| Crystal | Symmetry | System | Functional | Result | measured |
|---|---|---|---|---|---|
| Ca2AuSi2 | #71 | - | DFT-r2SCAN | shear modulus 41 GPa; Young's modulus 101 GPa | - |
| SrCa5O6 | #12 | - | G0W0 with spin-orbit coupling | calculated band gap 6.28 eV | - |
| TiFePt2 | P4/mmm | - | DFT-r2SCAN | volume 14.4 Å³/atom | - |
| shandite-type Ni3Sn2S2 | R-3m | - | DFT-r2SCAN | shear modulus 40 GPa; Young's modulus 103 GPa | - |
| Ti2Re | #139 | - | DFT-PBEsol | volume 15.5 Å³/atom | - |
| Ti2In2N | #166 | - | DFT-r2SCAN | density 6.84 g/cm³; energy above competing phases 35 meV/atom; cohesive energy 4.72 eV/atom; states at Fermi level 0.56 per eV per atom | - |
| Nb2Te | #129 | - | rev-vdW-DF2 | net magnetic moment 0.00 μB/atom | - |
| Ag3AsS4 | #121 | - | DFT-HSE06 | volume 23.1 Å³/atom | Ag3AsS4 (Pmn21): volume = 22.33 Å³/atom (diffraction) |
| Li3MnNb4O12 | #1 | (110) facet | DFT-r2SCAN | surface energy 1.01 J/m2 | - |
| Hf5AuSn3 | #193 | no spin | DFT-r2SCAN | shear modulus 62.9 GPa; Young's modulus 162 GPa | - |
| V2Ru3In | #123 | (001) facet | DFT-PBEsol | work function 3.92 eV | - |
| Heusler Fe2TiGa | - | - | DFT-r2SCAN | volume 13.2 Å³/atom | volume = 12.54 Å³/atom (diffraction) |
| LaNiIn4 | #63 | (100) facet, no spin | DFT-r2SCAN | work function 3.95 eV | - |
| Ba3Mn2RuO9 | #12 | - | r²SCAN+U | density 6.26 g/cm³; energy above competing phases 19 meV/atom | - |
| chalcopyrite CuGaS2 | I-42d | - | r²SCAN+rVV10 | density 4.46 g/cm³; energy above competing phases -67 meV/atom; cohesive energy 4.04 eV/atom | density = 4.35 g/cm³ (chalcopyrite) |
| Mn5Co3 | #65 | (130) facet | DFT-r2SCAN | surface energy 2.34 J/m2 | - |